Simulation summary

MgSnS2 in P4mm
functional: rev-vdW-DF2
remark: doubtful
volume: 25 Å³ per atom

ScMn6Sn4Ge2 in P6/mmm
functional: optB86b-vdW
remark: doubtful: it includes the strain energy of another functional's geometry
energy of formation: -0.2 eV per atom

MgSe2 in P63/mmc
functional: DFT (PBEsol)
theoretical band gap: 0.0 eV

CaCu5-type LaNi5 in P6/mmm
functional: DFT (PBEsol)
lattice constant a: 4.922 Å
lattice constant c: 3.921 Å
density: 8.727 g/cm³
mean distance to the nearest neighbour: 2.491 Å
shortest distance from La to its first shell of neighbours: 2.842 Å
longest distance from La to its first shell of neighbours: 3.146 Å
lab value: a = 5.017, c = 3.977 Å (CaCu5 type, 298 K), density 8.3 g/cm³ (CaCu5 type, X-ray density from lattice constants)

BaInO2I in Cmcm
functional: PBE+D4
theoretical smallest direct gap: 2.217 eV

Ti4CN3 in Cmmm, (100)-plane biaxial strain: -0.5%
functional: DFT (PBEsol)
theoretical band gap: 0.0 eV

BaTi2Sb2S in P4/mmm
functional: DFT (PBEsol)
energy of formation: -1.0 eV per atom

GeC3 in P-4m2
functional: DFT (PBE)
bulk modulus: 250 GPa

Zn6SSe2Te3 in P3m1
functional: DFT (PBEsol)
volume: 25 Å³ per atom

GeSnS2Se2, sheet
functional: DFT (PBEsol)
ionization potential: 5.8 eV

HfGeO4 in P-4m2
functional: r2SCAN meta-GGA
theoretical band gap: 1.7 eV

Ca2Br3Cl in Pm, +2.4% axial strain in the [001] direction
functional: DFT (PBEsol)
volume: 31 Å³ per atom

Sc2InN3 in C2/m, (001)-plane biaxial strain: -1.6%
functional: DFT-LDA
mean electron mass: 0.38 electron masses

CrSb in P63/mmc, started as wurtzite
functional: DFT (PBE)
volume: 26 Å³ per atom

CrNbO4 in I-4m2
functional: DFT (PBEsol)
remark: doubtful: differences from other cells or methods may come from unequal k-meshes, smearings or other settings
largest spin moment on one atom: 2.318 μB

Bi2FeAlO6 in R-3, +2% biaxial strain in the (0001) plane
functional: HSE06 hybrid DFT
theoretical band gap: 2.7 eV

Pb3ZrTi2O9 in Pmm2
functional: LAK
volume: 14 Å³ per atom

AgGa3 in P63/mmc
functional: DFT (PBEsol)
volume: 18 Å³ per atom

InAlN2 in Pna21
functional: PW91
remark: doubtful: it includes the strain energy of another functional's geometry
energy of formation: -0.8 eV per atom

Mo2S3Se in Pmn21
functional: PBE+D3(BJ)
energy of formation: -0.9 eV per atom

LaLuO3 in P21/m
functional: PBEsol+D3(BJ)
remark: doubtful
hole mass (harmonic mean over directions): 2.610 m_e

GaVS2Se2 in Pm, sheared by +3.6% between the [001] and [010] axes
functional: PBE+D3(BJ)
net moment: 0.0 μB per atom

WSiC2 in P63mc, -1.5% uniaxial strain along [0001]
functional: DFT (PBE)
mean transverse strain: 0.367 %

cubic LaTiO3 in Pm-3m
functional: DFT (PBEsol)
volume: 12 Å³ per atom
lab value: volume 12.05 Å³/atom (diffraction)

Nb3CrP3 in Cmcm
functional: DFT (PBE)
energy of formation: -0.8 eV per atom

Zr2AlN MAX phase, (0001)-plane biaxial strain: +0.8%
functional: DFT (PBEsol)
strain normal to the (0001) plane: -0.592 %

Sn2Si3Ge5 in I-4m2
functional: GFN1-xTB (tight binding)
shear modulus (Hill average): 30.48 GPa
Young's modulus (Hill average): 79.93 GPa
elastic constant C11: 116.9 GPa
elastic constant C12: 39.84 GPa
elastic constant C13: 55.61 GPa
elastic constant C33: 99.46 GPa

ZrO2 in P42/nmc, under an applied pressure of 6 GPa
functional: DFT-LDA
volume: 10 Å³ per atom
lab value: ZrO2 (P42/nmc) at ambient pressure: volume 11.16 Å³/atom (diffraction)

InI3 in P21/c, -3% biaxial strain in the (001) plane
functional: HSE06@PBE
theoretical band gap: 3.0 eV
lab value: InI3 (P21/c): optical gap 2.71 eV (from a Tauc plot for indirect transitions, at an unstated temperature, by diffuse reflectance, on a powder)

alpha-ThSi2-type LaSi2, sheared by +6.75% between the [110] and [001] axes
functional: DFT (PBE)
density of states within about 0.2 eV of the Fermi level: 0.495 states/eV per atom
energy relative to the unstrained cell: 13.01 meV/atom
shear stress: 2.833 GPa

Al3P2As in P3m1
functional: PBE0@PBE
theoretical band gap: 2.7 eV

bct Sn in I4/mmm
functional: DFT (PBE)
bulk modulus: 47 GPa
lab value: bulk modulus 56.65 GPa (body-centered tetragonal, high-pressure phase, extrapolated to zero pressure, diamond anvil XRD)